Calculated properties

VPt2Se3Te3 in Cm by PBEsol+DMFT => largest lasting moment of a d shell in the paramagnet 2.054 μB, largest instantaneous moment of a d shell 2.537 μB
LaCuZn2Si in Imm2 by vdW-DF-cx => density of states within about 0.2 eV of the Fermi level 0.379 states/eV per atom
Ru2Co11NiZn2 in I4/mmm, biaxially strained by -1% in the (001) plane by PET-OMat-S (machine-learned potential) => energy relative to the unstrained cell 1.740 meV/atom, mean in-plane stress, positive in tension -2.475 GPa
C8H5ClP4 in P-1 by PET-OMat-S+D3(BJ) (machine-learned potential) => energy of formation 0.19 eV/atom
MgSiS3 in C2/c by r2SCAN => energy of formation -1.08 eV/atom
Ti4NO in I4_1md by r2SCAN => volume 12.3 Å³/atom
La2CrRu3P4 in P-4m2 by LAK (remark: doubtful) => volume 17.7 Å³/atom
Sn3SeTe2 in C2/c, biaxially strained by -2.4% in the (001) plane by PBEsol => energy relative to the unstrained cell 6.830 meV/atom, mean in-plane stress, positive in tension -1.429 GPa
MoWO6 in P4mm by PET-MAD-S 1.6 (machine-learned potential) (remark: without LO-TO splitting) => top optical phonon 993 cm-1
TaNbNi in P4/nmm by PBEsol => energy of formation -0.15 eV/atom
Ag2CaCl4 in C2/m, in the unit cell of Ag2CaBr4 by vdW-DF => calculated smallest direct gap 2.678 eV
LiC2N3 in Cmcm by rVV10 => bulk modulus 35 GPa
Ge2H7N3O2 in P-1 by r2SCAN+D3(BJ) (remark: doubtful) => hole mass (harmonic mean over directions) 3.068 m_e
MoWS3Se in R3m by GFN1-xTB (tight binding) (remark: doubtful: it relaxed to a cell whose proportions differ from the given one's by over 8%) => volume 17.5 Å³/atom
Ta7Ni in Im-3m, biaxially strained by +2.25% in the (110) plane by PBEsol => volume 17.1 Å³/atom
Ta8Mo in I4/mmm by HSE06 => calculated band gap 0.00 eV
Fe3B in Pnma by EV93 => net moment 1.51 μB/atom
ordered GeS0.75Te0.25 in Amm2 by PBEsol => volume 21.2 Å³/atom
PtRhNiAl3 in P4mm, under uniaxial strain of +1.2% in the [110] direction by r2SCAN => volume 13.2 Å³/atom
Hg3ZnS2Se2 in Cmm2, under uniaxial strain of -3% in the [100] direction by HSE06 => calculated band gap 0.58 eV
TaI3Br in C2/m by SevenNet-0+D3(BJ) (machine-learned potential) => lowest optical phonon at the zone centre (negative if imaginary) 33.82 cm⁻¹
NiO in R-3m, under uniaxial strain of +1.5% in the [1-100] direction by HSE06 (remark: doubtful: the k-points may have missed a band edge, or a crossing of bands) => calculated band gap 4.67 eV; vs lab value: unstrained NiO (R-3m): band gap 4.0 eV (powder, O K-edge x-ray emission and absorption)
LaCoGe in P4/nmm, no spin by HISS (remark: doubtful: it includes the strain energy of another functional's geometry) => energy relative to the ferromagnetic start 819.9 meV per Co atom
Y3SiN in Cmcm, biaxially strained by +1% in the (001) plane by WC => density of states within about 0.2 eV of the Fermi level 0.907 states/eV per atom
C6H8B2O4 in P-1, +2.4% (010) biaxial strain, out-of-plane dimension fixed by rVV10 (remark: doubtful) => hole mass (harmonic mean over directions) 1.817 m_e
C8H6N2O2Se4 in P-1, at 1.5 GPa by rVV10 (remark: doubtful: the gap is so narrow that the bands may be inverted) => hole mass (harmonic mean over directions) 0.258 m_e
LaCo2Ga in P6_3/mmc by PBEsol+SOC => net moment 0.30 μB/atom
Ga2Al2PAs3 in P3m1, under uniaxial strain of -1% in the [0001] direction by r2SCAN => volume 22.1 Å³/atom
LuSbO4 in P2/c by SevenNet-l3i5 (machine-learned potential) => lowest optical phonon at the zone centre (negative if imaginary) 97.44 cm⁻¹
PdCo4Ag in F-43m by MS-B86bl (remark: doubtful: it includes the strain energy of another functional's geometry) => energy of formation 0.11 eV/atom
Co2FeAl in Fm-3m, +1.6% biaxial strain in the (110) plane by HSE06 => net moment 1.26 μB/atom; vs lab value: unstrained Co2FeAl (Fm-3m): saturation moment per atom 1.38 μB (at 4.2 or 5 K)
CdB2O4 in I4/m, in the unit cell of MgB2O4 by PBEsol => calculated smallest direct gap 3.806 eV